HSE06 hybrid DFT run on tetragonal YOCl (P4/nmm) finished: calculated E_gap = 6.44 eV
HSE06 hybrid DFT run on MgTiW3N6 (No. 162) finished: calculated E_gap = 0.00 eV
HSE06 hybrid DFT run on Bi5VO8(AsO4)2 (P2) finished: calculated E_gap = 2.35 eV
G0W0 with spin-orbit coupling run on alpha-BiB3O6 finished: calculated E_gap = 5.98 eV; vs experiment: band gap 4.55 eV (single crystal)
HSE06 hybrid DFT run on K2SnO3 (No. 62) finished: calculated E_gap = 3.94 eV
r2SCAN meta-GGA run on Cs2NbVO6 (No. 4) finished: calculated E_gap = 3.54 eV
HSE06 hybrid DFT run on KBrO3 (No. 160) finished: calculated E_gap = 5.20 eV
DD-r2SCANH run on K3VO4 (P213) finished: calculated E_gap = 7.98 eV
HSE06 hybrid DFT run on Ga3AlAs4 (No. 186) finished: calculated E_gap = 1.68 eV; vs experiment: Ga0.75Al0.25As (alloy, F-43m): band gap 1.81 eV (film, 300 K, direct, reflectivity)
rev-vdW-DF2 run on TlAl3P2S2 (No. 156) finished: calculated E_gap = 0.38 eV
r2SCAN+rVV10 run on NaThIr (No. 63) finished: calculated E_gap = 0.00 eV
PBE0 run on wurtzite ZnO finished: calculated E_gap = 3.19 eV; vs experiment: band gap 3.37 eV (powder, 10 K, photoluminescence)